Simulation summary

The hydrogen interstitial (H(i)) in Zr2AlN MAX phase was studied in r2SCAN meta-GGA, where its binding energy of a single interstitial H atom equals 0.26 eV, its partial atomic volume of a single added H atom equals -0.4 Å^3 and its total magnetic moment of the cell with one extra H atom relative to the pristine cell equals 0.00 μB.
Within the study of adsorption in HSE06 (starting from r2SCAN's structures), the (11-20) surface of Ca4IrO6 in R-3c is found to have an adsorption energy E_ads of H at the HSE06 level of -1.11 eV.
Within r2SCAN meta-GGA, full-Heusler Ni2HfSn in Fm-3m, #225 (elements: metals) is found to have a minimum site-exchange energy of two unlike atoms of 2.79 eV.
Ga5As3Te3 in Cm, #8 was studied in a search for surface states (r2SCAN) (remark: may differ on a face or cut of like energy; a narrow gap among heavy atoms, without spin-orbit coupling), where its calculated portion of the bandgap spanned by surface states equals 0.00 eV, its calculated extent of occupied surface states into the band gap equals 0.00 eV and its calculated energy depth to which empty surface states extend into the bandgap equals 0.00 eV.
the Hf3Zr2Si4 (2 0 1) surface in P4_12_12, #92 was studied in r2SCAN meta-GGA, where its surface energy γ equals 2.1 J/m^2.
TaS5 in P2_1/m, #11 was studied in r2SCAN+rVV10, where its incompressibility equals 34 GPa.
the Sr4As2S (1 1 2) surface in I-42d, #122 was studied in r2SCAN meta-GGA (remark: may be polar), where its surface energy γ equals 0.7 J/m^2.
Cd2P3Cl in C2/c, #15 was studied in r2SCAN+rVV10, where its calculated E_gap equals 1.5 eV. As measured, it has a band gap of 1.87 eV (powder).
Within r2SCAN meta-GGA, Rb3U4O12 in Im-3m, #229 is found to have a cell volume per atom of 17 Å^3/atom.
Ag2Ga2Se3S in C2 was studied in HSE06 with spin-orbit coupling where it matters, at 300 K, where its HSE06 hole DOS mass equals 0.68 m_e.
CdAl4As4S in R3m, #160 was studied in r2SCAN meta-GGA, where its ΔEf equals -0.7 eV atom⁻¹.
the NaAlTe2 (1 1 0) surface in I4/mcm, #140 was studied in the study of adsorption in HSE06 (starting from r2SCAN's structures), where its adsorption energy E_ads of H at the HSE06 level equals 1.31 eV.
Within r2SCAN meta-GGA, the (01-2) surface of Ga31SbO48 in P1 is found to have a surface energy γ of 1.2 J/m^2.
Li2CdGeS4 in Pmn21 was studied in HSE06+D3, where its calculated min. direct gap equals 3.63 eV, its calculated band gap in the presence of spin-orbit coupling equals 3.61 eV, its crystallographic density Dx equals 3.36 g/cc and its decomposition energy ΔEd (compound minus competing phases) equals -13 meV/atom. Measurements on Li2CdGeS4 (Pmn21) find a band gap of 3.1 eV and a band gap of 3.15 eV.
The (0001) face of chalcophanite (ZnMn3O7·3H2O) (atoms: as cut) was studied in r2SCAN+U+rVV10, where its semilocal IP equals 3.17 eV and its electron affinity (semilocal DFT) equals 0.86 eV.
The (110) surface of Pd13B2 in P-1 was studied in r2SCAN meta-GGA, where its surface energy γ equals 1.7 J/m^2.
Within r2SCAN meta-GGA, the TiReB (10-10) surface in P-62m, #189 is found to have a WF of 4.1 eV.
ScFeIr in Imma, #74 was studied in r2SCAN meta-GGA, where its calculated E_gap equals 0.0 eV.
Within a hydrogen-like model (on r2SCAN+rVV10's band mass), a tellurium monovacancy (V(Te)) in tin monotelluride in Pnma, #62 (remark: a hydrogen-like estimate) is found to have a distance of the deepest anion-vacancy transition level from the closest band edge in DD-RSH-CAM of 0.01 eV and a donor ionisation energy EC − ED calculated with DD-RSH-CAM of 0.00 eV.
Y3BiS6 in P2_1/m, #11 was studied in r2SCAN+rVV10, where its minimum CB to CB+1 separation ΔE_min around the CBM equals 0.13 eV, its m*e along the lightest axis equals 0.47 m_e, its largest principal value of the conduction-band effective mass tensor equals 40.99 m_e, its magnitude of the exchange splitting of the conduction band edge equals 0.00 eV, its energy separation to the next conduction band at the CBM equals 0.36 eV and its smallest separation ΔE_min to the next band for near-edge hole states equals 0.05 eV.
Within r2SCAN+rVV10, the C49 titanium disilicide (0 1 0) surface in Cmcm, #63 is found to have a WF of 4.2 eV. Experimentally, TiSi2 (Fddd) has a work function of 4 eV (approximate mid-value of reported values).
Within a calculation of effective masses (r2SCAN on HSE06's structure, without spin-orbit coupling), Zn5SeS4 in I-4m2, #119 is found to have a separation ΔE between the top valence band and the next lower band at the hole band edge of 0.00 eV.
NdPd4As2 in P4_2/mnm, #136 was studied in r2SCAN meta-GGA, where its crystallographic density Dx equals 9.76 g/cc, its decomposition energy ΔEd (compound minus competing phases) equals -15 meV/atom and its DOS at EF equals 0.51 per eV per atom.
Within r2SCAN meta-GGA, Ruddlesden–Popper Ca3Mn2O7 in Cmc2_1, #36 is found to have a relative area of the most exposed facet family in the Wulff construction of 39 % and a ⟨γ⟩_Wulff of 1.161 J/m^2.